Q: What does HSE give for ZrSiO₄ (C2, monoclinic)?
A: The calculated E_g (direct) is 6.400 eV.

Task: estimate the GGA-PBE result for SnSi2 (Imm2).
Answer: mean atomic volume 25.1 Å3/atom

Task: estimate the GGA-PBEsol result for ordered PdSi₀.₂₅Ge₀.₇₅ (Pm, monoclinic).
Answer: average DOS within approximately ±0.2 eV of the Fermi level 0.245 states/eV per atom

Task: estimate the GGA-PBE result for Ag₃Ni₄Ca₂ (Cmcm, orthorhombic).
Answer: magnetization M 0.08 Bohr magnetons per atom

Q: What does revPBE+D3(BJ) give for Cd4SnSiO8 (C2/m) (remark: doubtful: it includes the strain energy of another functional's geometry)?
A: The enthalpy of formation is -1.42 eV per atom.

Q: What does B3LYP give for PtK₂Br₄ (P4/mmm, tetragonal) (biaxially strained by +1.6% in the (001) plane)?
A: The calculated E_g (direct) is 3.169 eV.

Q: What does GGA-PBEsol give for ordered Ga₀.₇₅Al₀.₂₅As (P3m1, trigonal) (biaxially strained by +1.5% in the (0001) plane)?
A: The a is 4.072 angstrom, the unit-cell edge length c is 26.24 angstrom, the crystal density is 4.724 g cm⁻³, the mean NN distance is 2.475 angstrom, the smallest first-neighbour distance of aluminum is 2.472 angstrom and the first-shell Al bond distance (max.) is 2.482 angstrom.

Task: estimate the GGA-PBEsol result for wurtzite GaP (P6₃mc, hexagonal) (uniaxially strained by +2.4% along [11-20], zero transverse strain) (remark: without LO-TO splitting).
Answer: highest optical phonon frequency at Γ 359 cm-1
In experiments on unstrained GaP (F-43m), the highest zone-centre phonon is 366 cm⁻¹ (300 K, infrared reflectivity).

Q: What does r²SCAN give for WTa (P3m1, trigonal)?
A: The crystal density is 17.36 g cm⁻³, the mean NN distance is 2.743 angstrom, the a is 3.050 angstrom, the unit-cell edge length c is 13.00 angstrom and the mean Ta-site bond distance (CN = 12) is 2.940 angstrom.

Task: estimate the GGA-PBE result for ordered Sc₀.₅In₀.₂₅Al₀.₂₅N (P2/m, monoclinic) (+0.75% axial strain in the [001] direction).
Answer: calculated E_g (direct) 1.484 eV

Task: estimate the MACE-MPA-0 (machine-learned potential) result for a 2D slab of CoCl₂ (+3.6% in-plane biaxial strain).
Answer: frequency of the lowest Γ-point optical mode (negative values denote imaginary frequencies) 124.2 cm-1

Task: estimate the DFT-LDA result for AlMn₃Ge (Pm-3m, cubic) (P = 10 GPa).
Answer: magnetization M 1.24 Bohr magnetons per atom

Task: estimate the GGA-PBE result for GeSi3O8 (Cmmm) (-1.5% biaxial strain in the (001) plane).
Answer: electron effective mass 0.43 m_e

Task: estimate the r²SCAN result for thenardite (Na2SO4) (Fddd) (+1.5% biaxial strain in the (001) plane).
Answer: electron effective mass 0.53 m_e

Task: estimate the Vashishta (force field) result for high quartz (SiO₂).
Answer: frequency of the lowest Γ-point optical mode (negative values denote imaginary frequencies) -101.2 cm-1

Task: estimate the SevenNet-l3i5 (machine-learned potential) result for ordered SnS₁.₇₅Te₀.₂₅ (R3m, rhombohedral).
Answer: elastic stiffness constant C44 15.32 GPa, Hill-averaged Poisson ratio 0.289, longitudinal sound velocity v_l (polycrystalline) 3.474 km/s, transverse acoustic velocity v_T in polycrystalline form 1.893 km/s and elastic-constant Debye temperature T_D 212.9 K